- CaCu5-type Ni5La: DFT (PBEsol) net magnetic moment μ 0.21 μB per atom
- HfTiMo2N2 in Pm, +4.5% shear strain between [001] and [010]: hybrid DFT (HSE06) theoretical E_gap 0.00 eV
- Pt4UB in P6/mmm: PBEsol+SOC net magnetic moment μ 0.28 μB per atom
- YCoZn4 in F-43m, at 7.5 GPa: hybrid DFT (HSE06) (remark: doubtful: the gap is so narrow that the bands may be crossed or inverted) theoretical E_gap 0.05 eV
- ordered MgMnS1.5Te0.5 in Cm, parallel spins: MS1 net magnetic moment μ 1.25 μB per atom
- ReUB3 in P6_3/mmc, ε_biax = +3.6% in the (0001) plane: LDA+SOC mean atomic volume 11.6 Å^3/atom [lab value: unstrained ReUB3 (P63/mmc): volume 11.40 Å³/atom (diffraction)]
- SbNiCl6 in R-3, at 3 GPa: DFT (PBEsol) theoretical E_gap 0.00 eV
- GaAg2BSe4 in Aem2: DFT (r2SCAN) (remark: doubtful: it includes the strain energy of another functional's geometry) total energy with respect to the I-4-ordered phase 35.79 meV per atom